{"formula": "TiWPtCu", "sg": "P4mm", "xc": "DFT-PBEsol", "formation enthalpy [eV atom⁻¹]": -0.18}
{"formula": "FeCoF4", "sg": "Cmmm, orthorhombic", "xc": "SevenNet-0 (machine-learned potential)", "G_Hill [GPa]": 23.34, "E_Hill [GPa]": 64.77, "Poisson's ratio (Voigt–Reuss–Hill average)": 0.388, "longitudinal wave velocity of the polycrystalline aggregate [km s⁻¹]": 5.495, "shear sound speed (polycrystalline) [km s⁻¹]": 2.354, "Debye temperature (elastic) [K]": 340.9}
{"formula": "beryllium oxide (BeO)", "sg": "P42/mnm, tetragonal", "case": "+2% equibiaxial strain in (001), other strain components zero", "xc": "DFT-PBE", "static relative permittivity": 7.6, "experimental value": "unstrained BeO (P63mc): static permittivity 7.35 (293 K, dielectric measurement at 2 MHz)"}
{"formula": "CdMnS2", "sg": "Cm, monoclinic", "xc": "PET-OMat-S (machine-learned potential)", "V/N [A^3/atom]": 24.0}
{"formula": "rutile hafnia", "sg": "P42/mnm, tetragonal", "case": "ε_[100] = +2.4%, uniaxial", "xc": "DFT-PBEsol", "strain-induced change in total energy [meV/atom]": 2.942, "σ (uniaxial, tension positive) [GPa]": 3.318}
{"formula": "Fe2Ni3", "sg": "R-3m, rhombohedral", "xc": "DFT-PBEsol", "unit-cell parameter a [angstrom]": 2.467, "cell parameter along the c axis [angstrom]": 30.49, "volumetric mass density [g/cm³]": 8.922, "mean NN distance [angstrom]": 2.457, "shortest Ni–neighbor distance in the first coordination shell [angstrom]": 2.455, "maximum first-shell Ni–neighbour separation r_max [angstrom]": 2.469}
{"formula": "ReMoS4", "sg": "P-3m1, trigonal", "xc": "DFT (LDA)", "remark": "doubtful: it includes the strain energy of another functional's geometry", "formation enthalpy [eV atom⁻¹]": -0.77}
{"formula": "YScIn2N4", "sg": "R-3m, rhombohedral", "case": "R-3m site ordering, fraction of unlike pairs = 33%", "xc": "DFT-r2SCAN", "remark": "doubtful: it includes the strain energy of another functional's geometry", "formation enthalpy [eV atom⁻¹]": -1.01}
{"formula": "zinc-blende Si0.5Ge0.5", "sg": "F-43m, cubic", "xc": "DFT-PBEsol", "calculated minimum direct band gap [eV]": 1.641}
{"formula": "ordered Cs0.25K0.75", "sg": "Fm-3m, cubic", "xc": "DFT-r2SCAN", "V/N [A^3/atom]": 86.0}
{"formula": "phosphorus (P)", "sg": "Cmce, orthorhombic", "case": "under biaxial strain of +2.4% in the (010) plane", "xc": "PBE+D3(BJ)", "maximum first-shell P–neighbour separation r_max [angstrom]": 2.257, "lattice strain perpendicular to the (010) planes [%]": -0.263}
{"formula": "SnSiC2", "sg": "P-4m2", "case": "on the lattice of GeSiC2", "xc": "DFT-PBE", "effective mass of electrons [mₑ]": 0.30}
{"formula": "cubic perovskite CaHfO3", "sg": "Pm-3m", "xc": "GW (G0W0 from LDA)", "calculated minimum direct band gap [eV]": 5.958}
{"formula": "alpha-W2C", "sg": "P-3m1", "xc": "DFT-PBEsol", "density of electronic states g(E) within roughly 0.2 eV on either side of the Fermi level [states/eV per atom]": 0.466, "mean magnitude of the group velocity on the Fermi surface [10⁵ m/s]": 6.908, "G_Hill [GPa]": 165.5, "E_Hill [GPa]": 426.2, "energy relative to the Pbcn phase [meV/atom]": 73.06, "Poisson's ratio (Voigt–Reuss–Hill average)": 0.288, "experimental value": "W2C (P-31m): Poisson's ratio 0.286 (polycrystal); W2C (β): Young's modulus 420 GPa"}
{"formula": "PdPt2Co3O6", "sg": "C2/m, monoclinic", "case": "under biaxial strain of +1.2% in the (001) plane", "xc": "PET-OMat-S (machine-learned potential)", "strain-induced change in total energy [meV/atom]": 3.153, "average in-plane stress (tensile positive) [GPa]": 3.907}
{"formula": "Sc2In3AlN6", "sg": "Pm", "case": "+1% uniaxial strain along [100]", "xc": "DFT-r2SCAN", "V/N [A^3/atom]": 11.6}